First-principles data

With DFT-r2SCAN, we obtain for Y<sub>2</sub>GeAs (Cmcm) a volume per atom of 24 Å3/atom. With DFT-r2SCAN, we obtain for Ag16Mg7InO32 (I-4) a volume per atom of 12 Å3/atom. With DFT-r2SCAN, we obtain for wurtzite MgSe a volume per atom of 26 Å3/atom. With DFT-r2SCAN, we obtain for MgTi<sub>4</sub>N<sub>5</sub> (Immm) a volume per atom of 10 Å3/atom. Calculations on CaMn4Si2 (P42/mnm) with DFT-r2SCAN yield a volume per atom of 17 Å3/atom. Calculations on YPtAs (P6<sub>3</sub>/mmc) with r²SCAN+rVV10 yield a volume per atom of 20 Å3/atom. With r²SCAN+U, we obtain for Ca<sub>3</sub>Cr<sub>2</sub>Ti<sub>3</sub>O<sub>12</sub> (Ia-3d) a volume per atom of 12 Å3/atom. Calculations on Mg<sub>2</sub>AuAlS<sub>4</sub> (I-42m) with DFT-HSE06 yield a volume per atom of 22 Å3/atom. With r²SCAN+D4, we obtain for AlHS (Pnnm) a volume per atom of 17 Å3/atom. Calculations on Sc<sub>2</sub>Rh<sub>5</sub>Sb (Pbam) with DFT-r2SCAN yield a volume per atom of 16 Å3/atom. Calculations on La<sub>7</sub>InAl<sub>7</sub>VO<sub>24</sub> (P1) with r²SCANh yield a volume per atom of 11 Å3/atom. With DFT-PBEsol, we obtain for Zr<sub>2</sub>GaN (P6<sub>3</sub>/mmc) a volume per atom of 16 Å3/atom. With DFT-r2SCAN, we obtain for La<sub>3</sub>Ga (Pm-3m) a volume per atom of 30 Å3/atom. With DFT-r2SCAN, we obtain for Pt<sub>4</sub>Cu<sub>3</sub>Sb (I4/mmm) a volume per atom of 14 Å3/atom. Calculations on CaPd4Sb2 (P42/mnm) with DFT-r2SCAN yield a volume per atom of 20 Å3/atom. With DFT-r2SCAN, we obtain for YAl<sub>2</sub>Si<sub>2</sub> (P-3m1) a volume per atom of 20 Å3/atom. Experiment gives YAl2Si2 (P-3m1) a volume of 20.06 Å³/atom (diffraction). With DFT-r2SCAN, we obtain for Hf<sub>2</sub>SnO<sub>5</sub> (Cmmm) a volume per atom of 14 Å3/atom. Calculations on cubic Cu<sub>3</sub>As with DFT-PBEsol yield a volume per atom of 13 Å3/atom. Measurements on it find a volume of 13.91 Å³/atom (diffraction). Calculations on Bi<sub>2</sub>Sn<sub>3</sub>Te<sub>6</sub> (R-3m) with r²SCAN+rVV10 yield a volume per atom of 33 Å3/atom. Calculations on β-V<sub>2</sub>O<sub>5</sub> with r²SCAN+rVV10 yield a volume per atom of 11 Å3/atom. In experiments on V2O5 (Pmmn), the volume is 12.91 Å³/atom (diffraction). With DFT-r2SCAN, we obtain for Mn<sub>15</sub>Ni<sub>16</sub>Ru (Fm-3m) a volume per atom of 12 Å3/atom. With DFT-r2SCAN, we obtain for Ta2Nb3 (Fmmm) a volume per atom of 18 Å3/atom. Calculations on NiMn<sub>31</sub>N<sub>32</sub> (I4/mmm) with DFT-r2SCAN yield a volume per atom of 9 Å3/atom. Calculations on Mn<sub>2</sub>RuGe (F-43m) with DFT-r2SCAN yield a volume per atom of 14 Å3/atom.